Compound	Symmetry	Case	Functional	V/N [Å³/atom]	experiment
NaCl-type CsH	-	-	DFT (r2SCAN)	32.5	volume = 32.40 Å³/atom (diffraction)
ScSeBr	Pmmn	-	r2SCAN+rVV10	26.7	-
Zr3Ru5SiSb2	P3m1	-	DFT (r2SCAN)	17.0	-
Al2GeSe	Pmc21	-	r2SCAN+rVV10	23.5	-
La$_2$Ca$_2$Li$_{12}$Te$_3$	P4/nmm	-	DFT (PBEsol)	25.4	-
Sb$_2$Se$_3$	C2/m	no spin	r2SCAN+rVV10	27.8	Sb2Se3 (Pnma): volume = 27.09 Å³/atom (diffraction)
BaGe2As2	P42mc	-	DFT (r2SCAN)	26.9	volume = 26.26 Å³/atom (diffraction)
Mo$_3$V$_3$C$_5$	Cm	-	DFT (r2SCAN)	10.5	-